First-principles data

Compound, Symmetry, Functional, Volume [Å³ per atom], experimental value
Mg2AuAlS4, I-42m, DFT-HSE06, 21.8, -
Mn2RhSn3, Cmmm, DFT-r2SCAN, 20.1, -
L12 TaCo3, Pm-3m, DFT-r2SCAN, 11.8, volume = 12.36 Å³/atom (diffraction)
Al₃MnY₂, "R3̄m, No. 166", DFT-r2SCAN, 20.1, -